DFT (r2SCAN) gives FeCo2Ga4 (I4/mmm) (remark: doubtful) a lattice parameter a of 5.676 Å and a c of 5.768 Å. DFT (r2SCAN) gives alpha-GeTe (R3m) a lattice parameter a of 4.186 Å and a c of 11.08 Å. Experiment gives GeTe (R3m) a = 4.19, c = 10.6 Å (rhombohedrally distorted NaCl type). DFT (r2SCAN) gives MgVO2 (C2/m) a lattice parameter a of 5.067 Å, a b of 3.024 Å and a c of 5.289 Å. DFT (r2SCAN) gives tetragonal Ti2WCr3 (P4/mmm) a lattice parameter a of 3.041 Å, a c of 9.260 Å, a mass density of 8.448 g cm⁻³, an average nearest-neighbor distance ⟨dNN⟩ of 2.635 Å and a mean nearest-neighbour (NN) distance of tungsten for a coordination number of 8 of 2.602 Å. DFT (r2SCAN) predicts that Ag3SF2 (Immm) has a lattice parameter a of 3.436 Å, a b of 5.049 Å, a c of 11.01 Å, a mass density of 6.846 g cm⁻³, an average nearest-neighbor distance ⟨dNN⟩ of 2.382 Å and a shortest interatomic distance d_min of 2.316 Å. r2SCAN+D3(BJ) gives ε-InSe a lattice parameter a of 4.024 Å, a c of 16.88 Å, a mass density of 5.439 g cm⁻³, an average nearest-neighbor distance ⟨dNN⟩ of 2.645 Å and a mean interlayer d-spacing of 8.440 Å. In the lab, it shows a = 4.005, c = 16.64 Å (X-ray diffraction). In the lab, InSe (phase not stated) shows a density of 5.55 g/cm³. DFT (r2SCAN) gives S substituting for As in RbK2Cu3As2 (R-3m) (1 in 8) a lattice parameter a of 5.764 Å, a c of 20.62 Å, an average nearest-neighbor distance at the 3-coordinate dopant site of 2.258 Å and a change in cell volume per atom of -1.271 %. DFT (r2SCAN) predicts that tetragonal La2AuCu2 (P4/mbm) has a lattice parameter a of 7.611 Å and a c of 3.932 Å. DFT (r2SCAN) gives monoclinic Cd5HgS6 (P2) a lattice parameter a of 5.897 Å, a b of 5.897 Å and a c of 9.318 Å. DFT (r2SCAN) predicts that Tl substituting for Pb (7-fold site) in monoclinic ordered Cs0.5K1.5MgPb (Pm) (12.5% Tl doping) has a lattice parameter a of 7.123 Å, a b of 6.651 Å, a c of 7.396 Å, an average nearest-neighbor distance at the 2-coordinate dopant site of 2.868 Å and a change in cell volume per atom of 0.136 %. DFT (r2SCAN) gives orthorhombic K2AgAuSe2 (Amm2) a lattice parameter a of 9.324 Å, a b of 4.522 Å, a c of 7.762 Å, a mass density of 5.490 g cm⁻³, an average nearest-neighbor distance ⟨dNN⟩ of 2.877 Å and a mean nearest-neighbour (NN) distance of selenium for a coordination number of 3 of 2.599 Å. DFT (PBEsol) gives Cd substituting for Hg in HgGeSe (P3m1) (1 in 9) a lattice parameter a of 3.844 Å, a c of 5.405 Å, an average nearest-neighbor distance at the 6-coordinate dopant site of 2.913 Å and a change in cell volume per atom of -0.581 %. DFT (r2SCAN) gives A15 V3Sb a lattice parameter a of 4.905 Å. Experimentally, V3Sb (Pm-3n) has a = 4.939 Å (A15). DFT (r2SCAN) gives Ge substituting for Ga in cubic CrCo2Ga (Fm-3m) (1 out of 8) a lattice parameter a of 5.675 Å, an average nearest-neighbor distance at the 8-coordinate dopant site of 2.436 Å and a change in cell volume per atom of 0.062 %. DFT (PBEsol) gives wurtzite-stannite Cu2CdSiS4 a lattice parameter a of 7.542 Å, a b of 6.390 Å and a c of 6.192 Å. Experiment gives Cu2CdSiS4 (Pmn21) a = 7.609, b = 6.481, c = 6.249 Å (single crystal, 296 K, single-crystal XRD, on the paper's own axes). r2SCAN+D3(BJ) gives monoclinic Hf2TiSe2Te4 (C2/m) a lattice parameter a of 19.92 Å, a b of 3.819 Å, a c of 6.661 Å, a mass density of 7.034 g cm⁻³, an average nearest-neighbor distance ⟨dNN⟩ of 2.708 Å and a ∠(a, c) of the conventional cell of 90.03 deg.